chalcopyrite CdGeP2 in I-42d, +1% biaxial strain in the (001) plane, other dimensions held by PET-OMat-S (machine-learned potential) → strain energy E_s 2.015 meV/atom, mean in-plane stress σ_∥ (positive = tensile) 1.361 GPa
Sn5Ge2Si3 in Imm2, -0.8% biaxial strain in the (100) plane by r²SCAN → near-Fermi-level density of states (DOS, window half-width ≈ 0.2 eV) 0.078 states/eV per atom, strain energy E_s 1.247 meV/atom, mean in-plane stress σ_∥ (positive = tensile) -0.924 GPa
ZnAl2O4 spinel in Fd-3m, -2.25% uniaxial strain along [110], other dimensions held by rigid-ion Morse (force field) (remark: without LO-TO splitting) → maximum zone-center phonon frequency (no LO-TO splitting) 990 cm-1 [experimental value: unstrained ZnAl2O4 (Fd-3m): highest zone-centre phonon 758 cm⁻¹ (single crystal, Raman)]
Ti-Ni-Ag compound Ti2NiAg in P4/mmm, on the lattice of Sc2NiAg by GGA-PBEsol → near-Fermi-level density of states (DOS, window half-width ≈ 0.2 eV) 1.623 states/eV per atom, average v_F 1.908 10⁵ m/s, spin polarization P close to the Fermi level 30.42 %, largest local spin magnetic moment μ_spin 0.499 μB, directionally averaged bare plasma frequency 3.916 eV, in-plane Drude plasma frequency 4.127 eV
Se in C2/m by HSE06+D3(BJ) (remark: without LO-TO splitting) → maximum zone-center phonon frequency (no LO-TO splitting) 406 cm-1 [experimental value: Se (trigonal, P3121): highest zone-centre phonon 233 cm⁻¹ (vibrational spectroscopy)]
Ca2Nb2O7 (calcium niobium oxide) in C2/m by G0W0+BSE → binding energy of the lowest zero-momentum exciton 1.584 eV, E_X (lowest bright state) 5.484 eV, index of refraction n at a wavelength of 589 nm accounting for electron-hole attraction 1.875 [experimental value: Ca2Nb2O7 (P21): refractive index 2.16 (single crystal, middle principal value)]
SrPbS2O8 in P-3m1 by GGA-PBEsol → Θ_D (elastic) 261.1 K
CaAg2Se2 (calcium silver selenide) in P-3m1 by GGA-PBEsol → m_h* (harmonic average over directions) 0.195 m_0, G_VRH 24.23 GPa, Young's modulus (Voigt–Reuss–Hill average) 64.16 GPa, C11 96.50 GPa, C12 48.01 GPa
LiGeN in P63mc by vdW-DF3-opt1 → volume 12 Å³ per atom
PSeCl in P3m1 by PBEsol+D3 → bulk elastic modulus 39 GPa
Mg-Ir-Sn compound MgIr2Sn2 in P-3m1, +0.75% biaxial strain in the (11-20) plane by r²SCAN → length of lattice vector a 4.487 Å, cell length c 5.474 Å, density 11.33 g/cm³, average nearest-neighbor distance ⟨d_NN⟩ 2.701 Å, shortest Sn–X distance (X in the first shell) 2.690 Å, d_max from Sn to its first coordination shell 2.784 Å
Al6P5As in P-4m2, on the lattice of Ga6P5As by r²SCAN → average nearest-neighbor distance ⟨d_NN⟩ 2.371 Å, average of the 4 shortest interatomic distances from the Al site 2.376 Å